With r2SCAN+D3(BJ), we obtain for NbW3Se7Te in P3m1 an a of 3.367 Å, a length of lattice vector c of 26.17 Å, a calculated density of 8.565 g/cm3 and an avg. NN distance r<sub>NN</sub> of 2.563 Å. Calculations on LaCoGe in P4/nmm ((001) plane strained biaxially by -2.25%) with PBEsol yield an a of 4.037 Å, a length of lattice vector c of 7.169 Å, a calculated density of 7.688 g/cm3, an avg. NN distance r<sub>NN</sub> of 2.586 Å, a shortest Co nearest-neighbour distance of 2.372 Å and a maximum first-shell Co–neighbour separation r<sub>max</sub> of 2.372 Å. Experiment gives unstrained LaCoGe (P4/nmm) a = 4.194, c = 7.028 Å (diffraction). Calculations on ScMnCo in Amm2 with PBE yield an a of 8.248 Å, a b lattice parameter of 4.880 Å and a length of lattice vector c of 8.262 Å. With r2SCAN, we obtain for LuBiO2 in R-3m an a of 3.434 Å, a length of lattice vector c of 20.71 Å, a calculated density of 9.794 g/cm3 and an avg. NN distance r<sub>NN</sub> of 2.285 Å. With r2SCAN, we obtain for FePt<sub>3</sub>Ni<sub>12</sub> in P4/mmm (at p = 4 GPa) an a of 3.582 Å, a length of lattice vector c of 14.26 Å, a calculated density of 12.21 g/cm3, an avg. NN distance r<sub>NN</sub> of 2.503 Å, a shortest Pt nearest-neighbour distance of 2.533 Å and a maximum first-shell Pt–neighbour separation r<sub>max</sub> of 2.568 Å. Calculations on Hf<sub>5</sub>Pd in Cmmm with r2SCAN yield an a of 4.903 Å, a b lattice parameter of 15.15 Å, a length of lattice vector c of 3.333 Å, a calculated density of 13.40 g/cm3, an avg. NN distance r<sub>NN</sub> of 2.891 Å and a shortest Pd nearest-neighbour distance of 2.788 Å. With PBEsol, we obtain for FeCoPt in P63/mmc (at 1.5 GPa) an a of 4.074 Å, a length of lattice vector c of 5.166 Å, a calculated density of 13.86 g/cm3, an avg. NN distance r<sub>NN</sub> of 2.429 Å, a shortest Fe nearest-neighbour distance of 2.352 Å and a maximum first-shell Fe–neighbour separation r<sub>max</sub> of 2.683 Å. With HSE06+D3, we obtain for arsenous chloride in R-3 (at p = 4 GPa) an a of 6.091 Å, a length of lattice vector c of 17.96 Å, a calculated density of 3.129 g/cm3, an avg. NN distance r<sub>NN</sub> of 2.197 Å, a shortest Cl nearest-neighbour distance of 2.197 Å and a maximum first-shell Cl–neighbour separation r<sub>max</sub> of 2.197 Å. Calculations on Mn<sub>2</sub>Co<sub>3</sub>Al in Cmmm (under uniaxial strain of -0.5% in the [001] direction) with PBEsol yield an a of 3.959 Å, a b lattice parameter of 11.89 Å, a length of lattice vector c of 2.828 Å, a calculated density of 7.827 g/cm3, an avg. NN distance r<sub>NN</sub> of 2.420 Å and a shortest Al nearest-neighbour distance of 2.433 Å. With PBEsol, we obtain for IrNi<sub>5</sub> in Cmmm an a of 3.545 Å, a b lattice parameter of 10.55 Å, a length of lattice vector c of 3.551 Å, a calculated density of 12.14 g/cm3 and an avg. NN distance r<sub>NN</sub> of 2.478 Å. With PBEsol, we obtain for MgPb<sub>2</sub>SnS<sub>4</sub> in C2/m an a of 13.43 Å, a b lattice parameter of 4.013 Å, a length of lattice vector c of 7.009 Å, a calculated density of 6.130 g/cm3, an avg. NN distance r<sub>NN</sub> of 2.735 Å and a ∠(a, c) of the conventional cell of 100.4 degrees. Calculations on AlBPSb in Pm ((001) plane strained biaxially by -3%) with r2SCAN yield an a of 6.015 Å, a b lattice parameter of 3.611 Å, a length of lattice vector c of 6.849 Å, a calculated density of 4.254 g/cm3, an avg. NN distance r<sub>NN</sub> of 2.150 Å and a shortest B nearest-neighbour distance of 1.953 Å.